Calculated properties

AgGa3As2Se2 (space group P-4m2) by HSE06 hybrid DFT => theoretical E_gap 0.94 eV
Cm6NiTe2 (space group P-62m, hexagonal) by r2SCAN meta-GGA => formation enthalpy -0.70 eV atom⁻¹
NiTiB6N6F6 (space group P-3, trigonal) by r²SCAN+rVV10 => formation enthalpy -2.10 eV atom⁻¹
Ba3Y2P4 (space group P-1, triclinic) by r2SCAN meta-GGA => density 4.04 g cm⁻³, energy above the convex hull of competing phases 102 meV/atom, cohesive energy per atom 4.52 eV atom⁻¹, DOS at the Fermi level 0.01 per eV per atom
LuVBi2 (space group P-3m1, trigonal) by r²SCAN+rVV10 => density 10.11 g cm⁻³, energy above the convex hull of competing phases 100 meV/atom, cohesive energy per atom 4.04 eV atom⁻¹, DOS at the Fermi level 0.45 per eV per atom
CoRu7 (space group P-6m2, hexagonal) by r2SCAN meta-GGA => largest local moment 1.44 μ_B, magnetization 0.00 T, abs((N_↑ − N_↓)/(N_↑ + N_↓)) at E_F 0.00 %, energetic preference for ferromagnetism over the lowest-lying alternative ordering -39 meV per magnetic atom
Ga3AlAs4 (space group I-42m) by HSE06 hybrid DFT => theoretical E_gap 1.70 eV; vs experimental value: Ga0.75Al0.25As (alloy, F-43m): band gap = 1.81 eV (film, 300 K, direct, reflectivity)
Cu2ZrRuO6 (space group P21, monoclinic) by r2SCAN meta-GGA => density 6.20 g cm⁻³, energy above the convex hull of competing phases 137 meV/atom, cohesive energy per atom 5.33 eV atom⁻¹
LaBiSbO6 (space group Cmc21, orthorhombic) by r²SCAN+rVV10 => formation enthalpy -2.12 eV atom⁻¹
NiSc2Se5 (space group Cm, monoclinic) by r²SCAN+rVV10 => formation enthalpy -1.30 eV atom⁻¹
NiSi2S5 (space group C2/m) by r²SCAN+rVV10 => density 2.67 g cm⁻³, energy above the convex hull of competing phases 161 meV/atom, cohesive energy per atom 4.28 eV atom⁻¹
rock-salt magnesium sulfide (space group Fm-3m, cubic) by the RPA on formation and cohesion (on r²SCAN's orbitals) => RPA formation energy -1.76 eV atom⁻¹, E_coh (RPA) 3.81 eV atom⁻¹; vs experimental value: formation enthalpy = -346 kJ/mol (298.15 K), cohesive energy = 185 kcal/mol (six-coordinate structure)
AuGaHfO3 (space group R-3) by r2SCAN meta-GGA => magnetic moment 0.00 μB per atom
CaMnBeP2 (space group P-3m1, trigonal) by r2SCAN meta-GGA => bulk modulus 72 GPa
GeSb2Se6 (space group P-1, triclinic) by r²SCAN+rVV10 => density 5.37 g cm⁻³, energy above the convex hull of competing phases 38 meV/atom, cohesive energy per atom 3.10 eV atom⁻¹
Cs2TlGeTe4 (space group C2) by r2SCAN meta-GGA => mean atomic volume 41.5 Å³/atom
Ge2TeS6 (space group Cc) by r²SCAN+rVV10 => magnetic moment 0.00 μB per atom
Mg3Au2Al5 (space group C2/c, monoclinic) by r2SCAN meta-GGA => formation enthalpy -0.32 eV atom⁻¹
CaAlIO6 (space group P312, trigonal) by diffusion Monte Carlo on cohesion (with LDA's fixed nodes, against r²SCAN) => DMC correction to the cohesive energy -0.09 eV atom⁻¹
Ni3SnO5 (space group C2, monoclinic) by r²SCAN+U+rVV10 => largest local moment 1.67 μ_B, magnetization 0.00 T, energetic preference for ferromagnetism over the lowest-lying alternative ordering -42 meV per magnetic atom
BiNbO4 (bismuth niobate) (space group P21, monoclinic) by r2SCAN meta-GGA => theoretical E_g (direct) 3.31 eV; vs experimental value: BiNbO4 (P-1): band gap = 3.36 eV (powder, diffuse reflectance)
NaAl(CO3)2 (space group R-3, rhombohedral) by HSE06 hybrid DFT => theoretical E_gap 6.89 eV
Hg2Cd3Se5 (space group I-4m2, tetragonal) by r²SCAN+rVV10 => density 6.57 g cm⁻³, energy above the convex hull of competing phases 12 meV/atom, cohesive energy per atom 2.42 eV atom⁻¹
Ti3Mn4Ru2Ge3 (space group I4/mmm, tetragonal) by r2SCAN meta-GGA => mean atomic volume 13.9 Å³/atom